Computed values

Calculations on monoclinic Sn2SiS4 (P2_1/c) (+4.5% [010] uniaxial strain) with rev-vdW-DF2 (remark: doubtful) yield a m_h* (harmonic average over directions) of 3.184 m0.

With PET-OMat-S (machine-learned potential), we obtain for rhombohedral Ga2Sc2YN5 (R3m) a lowest zone-center optical phonon frequency (negative if imaginary) of 62.09 cm-1.

With DFT (PBE), we obtain for tetragonal strontium manganite (I4/mcm) (fixed CaMnO3 cell) a ⟨d_NN⟩ of 2.012 angstrom and an average nearest-neighbor distance at the 8-coordinate Sr site of 2.594 angstrom.

Calculations on tetragonal Co2FeAl (P4/mmm) with DFT (PBEsol) yield a crystallographic density D_x of 7.491 g/cm^3, a ⟨d_NN⟩ of 2.436 angstrom, a unit-cell edge length a of 3.942 angstrom, a lattice constant c of 2.863 angstrom and an average nearest-neighbor distance at the 8-coordinate Al site of 2.436 angstrom.

Experiment gives unstrained BaCl2 (Pnma) a volume of 29.24 Å³/atom (diffraction). Calculations on BaCl2 (Pnma) (-2.4% biaxial strain in the (001) plane) with DFT (PBEsol) yield a mean atomic volume of 27.4 Å³ per atom.

With DFT (r2SCAN), we obtain for trigonal Nb3Ta3C2P4 (P-3m1) (fixed Ta3Nb3C2As4 cell) a density of states within about 0.4 eV of the Fermi energy of 0.726 states/eV per atom.

Calculations on rhombohedral ScLiS2 (R-3m) ((0001) plane strained biaxially by -1%) with PET-OMAD-S+D3(BJ) (machine-learned potential) yield a lowest zone-center optical phonon frequency (negative if imaginary) of 217.2 cm-1.

With SevenNet-l3i5 (machine-learned potential), we obtain for BiNbO4 (Cmmm) a K_0 of 141 GPa.

Calculations on B2 nickel monosilicide (Pm-3m) with DFT (PBE) (remark: doubtful: it includes the strain energy of another functional's geometry) yield an energy relative to the P213 phase of 122.3 meV atom⁻¹.

Calculations on monoclinic V4Cu2O11 (C2/m) with LAK (remark: doubtful: it includes the strain energy of another functional's geometry) yield an E_form of -2.26 eV/atom.

In the lab, unstrained Ti2O3 (R-3c) shows a band gap of 0.1 eV. Calculations on corundum-type titanium sesquioxide (-0.5% [11-20] uniaxial strain) with DFT (PBE) yield a computed band gap of 0.00 eV.

Experiment gives LiTaO3 (R3c) a smallest direct gap of 4.9 eV (298 K). Calculations on orthorhombic lithium tantalate (Cmcm) with DFT (PBEsol) yield a computed lowest direct bandgap of 3.719 eV.